## Li3AlGa2O6 (C2/m, No. 12)
DFT-r2SCAN results
total (electronic + ionic) dielectric constant: 14

## Hg2AlBiO6 (R3, No. 146)
DFT-r2SCAN results
calculated density: 9.363 g/cm3
⟨d_NN⟩: 2.014 angstrom
a: 5.434 angstrom
unit cell dimension c: 15.25 angstrom
average nearest-neighbor distance at the 6-coordinate Hg site: 2.441 angstrom

## NbPt2 (Immm, No. 71)
DFT-r2SCAN results
mean atomic volume: 16 Å³ per atom
measured: volume = 15.60 Å³/atom (diffraction)

## Pt2AgGa (I4/mmm)
HSE03+SOC results
computed band gap E_g: 0.0 eV

## CoIr3Sb4S4 (R3, No. 146)
DFT-PBEsol results
formation energy: -0.5 eV/atom

## indium(III) chloride (R-3, No. 148), at 3 GPa
r2SCANh results
computed lowest direct bandgap: 4.999 eV

## AuSn2 (Pnnm), +1.5% biaxial strain in the (010) plane
PET-OMat-S (machine-learned potential) results
remark: doubtful: it relaxed to a cell whose proportions differ from the given one's by over 8%
softest optical mode frequency at q = 0 (negative if unstable): 31.58 cm^-1

## AuSn2Sb (R-3m, No. 166)
DFT (LDA) results
formation energy: -0.1 eV/atom

## BiGa2Al3As6 (P3m1, No. 156)
PBEsol+SOC results
mean atomic volume: 25 Å³ per atom

## Zr2AuP (Amm2, No. 38)
DFT-HSE06 results
softest optical mode frequency at q = 0 (negative if unstable): 106.2 cm^-1

## ZrCdCu (P-6m2, No. 187)
DFT-r2SCAN results
phonon-limited basal-plane resistivity at room temperature: 113.3 μΩ cm
EPC constant λ: 0.749
mean free path of electrons at room temperature: 2.903 nm

## sodium yttrium oxide (P6_3/mmc, No. 194), +2% uniaxial strain along [11-20], other dimensions held
r2SCAN+SOC results
strain-induced change in total energy: 3.864 meV/atom
uniaxial stress σ (positive in tension): 4.336 GPa

## Zn5Si (P-62m), on the lattice of Cu5Si
DFT-PBEsol results
polarization-averaged intraband plasma energy: 9.767 eV
ab-plane unscreened plasma frequency: 9.464 eV
Drude ħω_p (c-axis component): 10.35 eV
ρ_0λ averaged over transport directions: 6.374 10⁻¹⁶ Ω m²
(ρλ)_ab: 6.676 10⁻¹⁶ Ω m²
ρ_0λ along c: 5.846 10⁻¹⁶ Ω m²

## MgHf2Ir3 (P4/mmm, No. 123)
AM05 results
mean atomic volume: 16 Å³ per atom

## V6Mo3Ti2Cr (Immm, No. 71)
HSE03 results
computed band gap E_g: 0.0 eV

## zinc peroxide (Pa-3, No. 205), +2% biaxial strain in the (001) plane
DFT-r2SCAN results
remark: without LO-TO splitting
highest-frequency Γ mode without LO–TO splitting: 871 cm^-1

## PtGaGe (F-43m, No. 216)
DFT-HSE06 results
density of states N(E) averaged over approximately E_F ± 0.4 eV: 0.264 states/eV per atom

## LaCoPoO6 (P312), +4.5% biaxial strain in the (0001) plane, other dimensions held
HISS results
computed lowest direct bandgap: 3.455 eV

## Mg2Cd2HgTe5 (R3m, No. 160), at 4.5 GPa
DFT-HSE06 results
ΔV/V: -9.016 %

## Zr2NiSi2 (P4/mbm, No. 127)
rSCAN results
formation energy: -0.8 eV/atom

## Ba3HfZr2O9 (P-3m1, No. 164), +1.12% shear strain between [0001] and [11-20]
DFT-PBEsol results
softest optical mode frequency at q = 0 (negative if unstable): 82.84 cm^-1

## TaTiHfNb3Si4 (Pm, No. 6)
PET-OMat-S (machine-learned potential) results
G_H: 108.6 GPa
isotropic Young's modulus in the Voigt–Reuss–Hill (VRH) scheme: 270.2 GPa
frequency of the highest optical mode at Γ in the computed cell: 454.7 cm^-1
mixing enthalpy with respect to P4/m TaTiNb4Si4 and P4/m TaTiHf4Si4: 0.037 meV/atom
ν_H: 0.244
v_L (polycrystal): 6.261 km/s

## BaWF6 (Fm-3m, No. 225)
DFT (LDA) results
remark: without LO-TO splitting
highest-frequency Γ mode without LO–TO splitting: 680 cm^-1

## MgHfRuCu (F-43m, No. 216)
BEEF-vdW results
softest optical mode frequency at q = 0 (negative if unstable): 141.0 cm^-1

## TaCoSi (F-43m, No. 216)
PET-OMat-S (machine-learned potential) results
remark: without LO-TO splitting
highest-frequency Γ mode without LO–TO splitting: 320 cm^-1

## Ga3BP3Sb (Amm2, No. 38)
DFT-r2SCAN results
frequency of the highest optical mode at Γ in the computed cell: 605.3 cm^-1

## Ba2LuWO6 (C2/m, No. 12)
DFT-r2SCAN results
calculated density: 8.401 g/cm3
⟨d_NN⟩: 2.185 angstrom
a: 10.20 angstrom
unit-cell parameter b: 5.886 angstrom
unit cell dimension c: 5.886 angstrom
β (conventional cell): 125.3 degrees

## CsRbTe (P4/nmm, No. 129), -3% biaxial strain in the (001) plane
TASK results
computed lowest direct bandgap: 4.396 eV

## MgCdHg2S4 (I-42m), on the lattice of MgCdHg2Se4
PBE0 results
computed lowest direct bandgap: 1.973 eV

## CoCuAl5 (Cm)
SCAN results
density of states N(E) averaged over approximately E_F ± 0.2 eV: 0.408 states/eV per atom

## wurtzite-derived Mg2SbN3, -2.4% uniaxial strain along [001], other dimensions held
TASK results
computed band gap E_g: 2.7 eV

## CsRbCaCl4 (I4mm)
DFT-PBEsol results
Debye temperature from elastic wave velocities: 167.4 K